formula & space group & case & theory & remark & result & observed \\
\hline
monoclinic wolframite-type CuWO$_4$ & - & - & DFT-HSE06 & not the ground state & calculated E$_{LUMO}$ − E$_{HOMO}$ 3.069 eV; max. atomic spin moment m$_s$ 0.790 μB & CuWO4 (triclinic cuproscheelite, P-1): ordered moment = 0.67 μB (for Cu) \\
MgCdZn6O8 & Pm & N substituting for O (site 5 of 8), 1 in 16 & DFT (LDA) & doubtful: it includes the strain energy of another functional's geometry & substitution energy E$_{sub}$ 4.50 eV & - \\
NbCuSe$_2$ & P6$_3$mc & (11$\bar{2}$0) facet, film 5.3 angstroms in thickness & DFT-HSE06 & - & density of states N(E) averaged over approximately E$_F$ ± 0.2 eV 0.332 states/eV per atom & - \\
Cu4Ge & I4/m & - & PET-OMAD-S (machine-learned potential) & - & C44 55.38 GPa; ν (Hill average) 0.370; longitudinal sound velocity v$_l$ (polycrystalline) 4.473 km s⁻¹; shear sound speed (polycrystalline) 2.033 km s⁻¹; elastic Debye temperature θ$_D$ 297.8 K & - \\